* Sr2Cu (I4/mcm), (101) surface, 5.1 Å film: DFT-r2SCAN E_surf 0.40 J m⁻²
* orthorhombic Ni2B (#62), (001) facet, d_slab = 9.3 Å: optB86b-vdW work function Φ 5.02 eV
* Ti4Al3 (P63/m), (0001) surface, 6.7 Å film: DFT-r2SCAN work function Φ 4.39 eV
* tetragonal InGa7P8 (#119), Ge_P (next to 4 Ga), 1 of 16 replaced: TASK (remark: doubtful) total magnetic moment per cell 0.223 Bohr magnetons, highest spin magnetic moment among all atomic sites 0.066 Bohr magnetons
* tetragonal NaBTiO4 (#82), (100) facet, d_slab = 4.9 Å: MACE-MPA-0 (machine-learned potential) E_surf 0.52 J m⁻²
* Ba6RhSb2 (P31m), neutral Ba vacancy (12-fold site), 27-atom cell: HSE12s N(E) within ~0.4 eV of EF 0.654 states/eV per atom
* tetragonal Sc4HfN4 (#87): DFT-PBEsol E_f -1.87 eV/atom
* monoclinic Mo2Se3Te (#10), nanosheet, thickness of 2 layers: HSE06+D3 average nearest-neighbour interatomic distance 2.538 Å, thickness excluding van der Waals radii 10.25 Å, mean interlayer spacing ⟨d⟩ 6.594 Å
* δ′-NbN (#194), Se_N, 1 of 18 replaced: PET-MAD-S 1.6 (machine-learned potential) energy of substitution 5.11 eV
* AlGaS2Se (Cc): PET-OMat-S (machine-learned potential) E_f -0.83 eV/atom
* RuNiSi, (001) slab, with a thickness of about 10 Å, orientation given in the ordered crystal's own axes: DFT (LDA) work function Φ 5.02 eV
* D022 TaNi3 (#139), (100) facet, d_slab = 5.4 Å: DFT-r2SCAN average nearest-neighbour interatomic distance 2.482 Å, film thickness (nucleus to nucleus) 3.559 Å, smallest interatomic separation 2.457 Å
* orthorhombic Hf2O (#58), (010) facet, d_slab = 8.5 Å: N12-SX work function Φ 3.69 eV
* Sc3RhGaAl2Sn2, (010) film, about 12 Å thick ({10-10} on the underlying hexagonal axes), with Mg for the outermost Sc: BEEF-vdW work function Φ 4.09 eV
* SrRh5P2 (Immm): DFT-PBEsol average volume per atom 15.5 Å³ per atom
* monoclinic Sb4TeSe5 (#8): HSE06+D3(BJ) (remark: doubtful: it includes the strain energy of another functional's geometry) enthalpy of mixing ΔH_mix from the R-3m end members Sb2Te3 and Sb2Se3 -1.521 meV/atom
* Sr2Au3CuGa4 (C222), Ge substituting for Ga (site 1 of 3), 1 in 12: DFT-PBEsol N(E) within ~0.4 eV of EF 0.429 states/eV per atom
* SrIr2In2 (I4/mmm): OFR2 N(E) within ~0.4 eV of EF 0.528 states/eV per atom
* monoclinic HfSSe (#8), nanosheet, thickness of 2 layers: HSE06+D3 (remark: doubtful) electron affinity χ 4.93 eV
* tetragonal ErTiGe (#129): optPBE-vdW net magnetic moment μ 0.95 μB per atom; vs measured: saturation moment per atom 2.767 μB (polycrystal, in a saturating field, 2 K, magnetisation isotherm up to 7 T)
* CsLaTe2 (R-3m): r2SCAN+D3(BJ) (remark: doubtful: it includes the strain energy of another functional's geometry) E_f -1.76 eV/atom
* tetragonal MgNb2Ir2 (#127): rev-vdW-DF2 N(E) within ~0.4 eV of EF 0.625 states/eV per atom
* hexagonal Ta2Nb4VN7 (#187): DFT-r2SCAN E_f -1.31 eV/atom
* monoclinic Ti3C2O (#12), V_Ti^{0} (site 1 of 2), supercell size: 36 atoms: DFT-PBEsol N(E) within ~0.4 eV of EF 0.292 states/eV per atom